At the MACE-MPA-0 (machine-learned potential) level, monoclinic cesium rubidium aluminum sulfide CsRbAl2S4 (C2, No. 5) (uniaxially strained by -3% along [010]) shows a volume of 30.5 Å³ per atom.
At the rVV10 level, orthorhombic B4P3N (Imm2, No. 44) ((010) in-plane biaxial strain of +1%) shows a volume of 15.2 Å³ per atom.
At the MACE-MPA-0 (machine-learned potential) level, orthorhombic niobium boride Nb3B4 (Immm, No. 71) ((100) in-plane biaxial strain of -0.8%) shows a volume of 10.5 Å³ per atom. Experimentally, unstrained Nb3B4 (Immm) has a volume of 10.97 Å³/atom (diffraction).
At the WC level, Cs2AgAuTiS4 (C222) shows a volume of 26.7 Å³ per atom.
At the PET-MAD-S 1.6 (machine-learned potential) level, Ta5C2Ge2Sn (R3m) shows a volume of 17.6 Å³ per atom.
According to DFT-LDA, LuOF (Pnma) has a volume of 12.3 Å³ per atom.
According to r²SCAN, TiZrV2Si2 (I4mm) has a volume of 15.4 Å³ per atom.
At the optB86b-vdW level, rhombohedral RbGaC2O6 (R-3, No. 148) shows a volume of 12.7 Å³ per atom.
At the PET-MAD-S 1.6 (machine-learned potential) level, trigonal thallium zirconium fluoride Tl2ZrF6 (P-3m1, No. 164) (at a pressure of 5 GPa) shows a volume of 15.4 Å³ per atom.
According to GGA-PBEsol, rhombohedral Pb2Ge3S2Se3 (R3m, No. 160) (at a pressure of 0.5 GPa) has a volume of 22.9 Å³ per atom.
At the PET-MAD-S 1.6 (machine-learned potential) level, In3Ga3AlAs7 (R3m) shows a volume of 25.2 Å³ per atom.
According to SevenNet-0 (machine-learned potential), rhombohedral sodium cobalt oxide Na2CoO2 (R-3m, No. 166) has a volume of 17.4 Å³ per atom.